Simulation summary

Compound & Space group & System & experiment & Method & Remark & Result \\
\hline
ordered In₀.₅Ga₀.₅S & - & nanosheet, +1.5% biaxial strain in its plane & - & PW91 & doubtful & ionization potential 6.33 eV \\
monoclinic WNb₂VO₈ & Pm & +3% uniaxial strain along [100], other dimensions held & - & DFT-PBEsol & doubtful & density of states within about 0.4 eV of the Fermi level 0.464 states/eV per atom; largest spin moment on one atom 1.276 μB; energy relative to the unstrained cell 10.40 meV/atom \\
orthorhombic KNbO₃ & - & +1% uniaxial strain along [100] & unstrained KNbO3 (Amm2): electronic permittivity 4.69 & DFT-PBE & - & lowest optical phonon at the zone centre (negative if imaginary) -151.6 cm⁻¹; mean electronic relative permittivity 5.252 \\
cubic Na₃BiSe₃ & P2₁3 & at 0.5 GPa & - & DFT-r2SCAN & - & volume 25.2 Å³/atom \\
LiCrS2 & C2/m & - & LiCrS2 (P-3m1): ordered moment 2.26 μB (powder, for Cr, neutron diffraction) & DFT (LDA) & - & largest spin moment on one atom 2.540 μB \\
cubic MnCo₃ & Pm-3m & - & Co0.75Mn0.25 (alloy, Fm-3m): saturation moment per atom 0.5 μB (magnetisation) & DFT-r2SCAN & doubtful & magnetic moment 2.26 μB/atom \\
grattarolaite (Fe₃PO₇) & R3m & - & - & DFT-PBE & not the ground state; doubtful & electron effective mass 2.66 m_e \\
rhombohedral ordered RuSi₀.₂₅Ge₀.₇₅ & R3 & on the lattice of Co4SiGe3 & - & SevenNet-l3i5 (machine-learned potential) & - & shear modulus (Hill average) 100.8 GPa; Young's modulus (Hill average) 277.7 GPa; elastic constant C11 512.5 GPa; elastic constant C12 310.2 GPa; elastic constant C13 306.0 GPa; elastic constant C33 538.4 GPa \\
orthorhombic InGa₂As₂Sb & Imm2 & - & - & DFT-PBEsol & - & lowest optical phonon at the zone centre (negative if imaginary) 43.41 cm⁻¹ \\
orthorhombic CdSbSnBr & Pmmn & +1.5% uniaxial strain along [010], other dimensions held & - & DFT-r2SCAN & - & density of states within about 0.2 eV of the Fermi level 0.248 states/eV per atom \\
MoS₂ & - & nanosheet & - & PBE0@PBE & - & ionization potential 6.46 eV \\
monoclinic BaCuB₂O₅ & C2 & +4.5% biaxial strain in the (001) plane, other dimensions held & - & DFT-PBE & - & largest spin moment on one atom 0.588 μB; energy relative to the unstrained cell 24.26 meV/atom; mean in-plane stress, positive in tension 6.156 GPa \\
rhombohedral CdP₂SnS₆ & R-3 & R-3 order with 100% unlike pairs & - & DFT (LDA) & - & electron effective mass 0.47 m_e \\
monoclinic ordered NiGe₀.₂₅Si₀.₇₅ & Pm & at 4 GPa & - & DFT-PBE & - & lattice constant a 5.217 Å; lattice constant b 3.346 Å; lattice constant c 5.638 Å; density 6.608 g/cm³; mean distance to the nearest neighbour 2.290 Å; shortest distance from Si to its first shell of neighbours 2.269 Å \\
hexagonal NaSnP & P6₃mc & - & - & PBE+D3(BJ) & doubtful: it includes the strain energy of another functional's geometry & formation energy -0.34 eV/atom \\
WZ AlAs & - & -3% biaxial strain in the (0001) plane & unstrained AlAs (F-43m): band gap 2.16 eV (298 K) & GW (G0W0@LDA) & - & theoretical band gap 1.91 eV \\